Ru2Sb3P [Pm] by r2SCAN meta-GGA -> field gradient Vzz (P) -7.23 ×10²¹ V/m², field gradient's asymmetry (P) 0.11
MgIn$_{2}$Ga$_{9}$ [No. 123] by r2SCAN meta-GGA -> nearest neighbours (Ga–Ga) 2.79 Å, nearest neighbours (Mg–Ga) 2.79 Å, nearest neighbours (In–Ga) 2.98 Å
Ag$_{8}$Sn$_{3}$ [No. 12] by r2SCAN meta-GGA -> width of hyperbolic range 0.00 eV, mean interband ε2 from 800 to 2500 nm 48
Ir$_{6}$In$_{5}$B$_{2}$ [No. 189] by r2SCAN meta-GGA -> unscreened plasma energy of free electrons 3.46 eV, least unscreened plasma energy over polarisations 2.75 eV, lowest plasmon 14.12 eV, plasmonic quality −ε1/ε2 at 633 nm 0.11, sunlight absorbed by an opaque piece 44 %, daylight through a 10 nm film 33 %
Ca$_{2}$ZnN$_{2}$ [No. 139] by GW (G0W0@r2SCAN) -> computed band gap 1.9 eV [observed: optical gap = 1.6 eV (roughly, an indirect gap, at 300 K, by diffuse reflectance, on a polycrystal)]
Bi$_{2}$TeS$_{5}$ [No. 63] by r2SCAN+rVV10 -> hole mass (along a) 0.22 m_e, hole mass (along c) 1.9 m_e, hole mass (along b) 2.2 m_e
SrInAlTe$_{4}$ [No. 125] by r2SCAN+rVV10 -> shear modulus 15.7 GPa, Young's modulus 39.5 GPa, Poisson ratio 0.25, density 5.04 g/cm³, hydrostatic bulk modulus 26.4 GPa, universal anisotropy index 0.33
Ca$_{2}$CoCuN [No. 123] by r2SCAN meta-GGA -> quadrupole coupling size (Co) 5.84 MHz, highest NQR line (Co) 1.25 MHz, field gradient Vzz (Cu) -1.21 ×10²¹ V/m², field gradient's asymmetry (Cu) 0.00, quadrupole coupling size (Cu) 6.45 MHz, highest NQR line (Cu) 3.23 MHz